Calculated properties

Hg3STe2 (P3m1) | HSE | ΔEf -0.21 eV/atom
In₄N₂AsSb (Pmm2, #25) | r²SCAN | bulk modulus K 78 GPa
ZnGaAlS4 (I-4) | PBEsol+D3(BJ) | CBM effective mass 0.25 m_e
RbNa₂Bi (Pmmn, #59) | r²SCAN | bulk modulus K 11 GPa
D03-ordered Fe₃Al, uniaxially strained by -3.6% along [111], zero transverse strain | GGA-PBEsol | magnetic moment per atom 1.37 Bohr magnetons per atom; vs observed: unstrained Fe3Al (Fm-3m): saturation moment per atom 1.3 μB
Ti₆Co₅Fe (Immm, #71) | MACE-MPA-0 (machine-learned potential) | bulk modulus K 161 GPa
Mg2Mn2S3Se (Cm) | GGA-PBEsol (remark: doubtful) | harmonic mean of the directional hole effective masses 1.199 m_e
O₂BrF (Cc, #9), under an applied pressure of 2 GPa | r2SCAN+D3(BJ) | average volume per atom 14.4 Å³ per atom
Cu₂NiSiSe₄ (Pmn2₁, #31) | GGA-PBEsol | ΔEf -0.23 eV/atom
Au₃VSSe₃ (R3m, #160) | HSE12s | calculated energy band gap 1.29 eV
Co₉ZnGa₂ (P4/mmm, #123) | GGA-PBEsol | mass per unit volume 9.117 g/cc | mean nearest-neighbour (NN) spacing 2.501 Å | lattice parameter a 3.549 Å | unit-cell parameter c 10.63 Å | mean bond length between the Co site and its 12 nearest neighbours 2.508 Å
LaNiSn₂ (Cmcm, #63), -0.8% (001) biaxial strain | r²SCAN | average volume per atom 23.3 Å³ per atom
Ti₆Tl₂O (Fm3̄m, #225) | SevenNet-0 (machine-learned potential) | GH 29.67 GPa | VRH Young's modulus 83.08 GPa | elastic constant C11 158.3 GPa | elastic constant C12 128.9 GPa | elastic constant C44 47.34 GPa | Voigt-Reuss-Hill Poisson ratio ν_VRH 0.400
Pb5Sn2Se2Te5 (R3m), at 2 GPa | GGA-PBEsol | average volume per atom 30.1 Å³ per atom
ThTlLiSe₃ (Cmcm, #63) | GGA-PBEsol | ΔEf -1.25 eV/atom
Ge₃P₄ (P4̄3m, #215) | HSE | calculated energy band gap 0.80 eV
Zn₂TeSe (P4̄m2, #115) | PBEsol+U+D4 | harmonic mean of the directional hole effective masses 0.211 m_e
HfV8Mo2W (P3m1) | optPBE-vdW | electronic DOS in a window of about ±0.4 eV centered on the Fermi energy 0.836 states/eV per atom
Cu₂Au₃Sb (Cmmm, #65) | PET-MAD-S 1.6 (machine-learned potential) | lowest ω_opt(Γ) (< 0 if imaginary) -29.73 cm-1
1T-NbSe₂ | rVV10 | average volume per atom 22.6 Å³ per atom; vs observed: NbSe2 (P-6m2): volume 21.56 Å³/atom (diffraction)
Ir5Ni2 (I4/mmm), at 2 GPa | PBEsol+DMFT | largest long-lived d-shell local moment in the paramagnetic state 0.184 μ_B | largest instantaneous d-shell magnetic moment 1.051 μ_B | mass enhancement m*/m 1.292
VMo5Sn2 (P-4m2) | revTPSS (remark: doubtful: it includes the strain energy of another functional's geometry) | ΔEf -0.09 eV/atom
AlB3N3Sb (P-6m2), on the lattice of AlB3N3As | SCAN | electronic DOS in a window of about ±0.2 eV centered on the Fermi energy 0.102 states/eV per atom
Sc₂TiO (P6₃/mmc, #194) | GGA-PBEsol | average volume per atom 15.5 Å³ per atom
CuClI (P1̄, #2), uniaxially strained by +1.5% along [100], zero transverse strain | PBEsol+DMFT | largest long-lived d-shell local moment in the paramagnetic state 0.014 μ_B | largest instantaneous d-shell magnetic moment 0.302 μ_B | mass enhancement m*/m 1.004
Ba2Pd6SiAs (R-3m) | optB86b-vdW (remark: doubtful: it includes the strain energy of another functional's geometry) | ΔEf -0.67 eV/atom
CaAg₆Ga₂ (P4/mmm, #123) | GGA-PBEsol | average volume per atom 18.3 Å³ per atom
FeCo₃Si₂ (C2/m, #12) | MACE-MPA-0 (machine-learned potential) (remark: doubtful) | average volume per atom 10.9 Å³ per atom
MnPt4Ni4 (I4/mmm) | HSE (remark: doubtful) | average volume per atom 13.8 Å³ per atom
ScTiPd (P-62m) | HSE (remark: doubtful: it includes the strain energy of another functional's geometry) | ΔEf -0.58 eV/atom
Y₂O₂Te (I4/mmm, #139), (110) in-plane biaxial strain of +2%, no out-of-plane cell relaxation | EV93 | harmonic mean of the directional hole effective masses 0.452 m_e
ZrV₂WN₂ (P2₁/m, #11) | HSE12s (remark: doubtful: it includes the strain energy of another functional's geometry) | energy relative to the ordered P4mm structure -102.6 meV atom⁻¹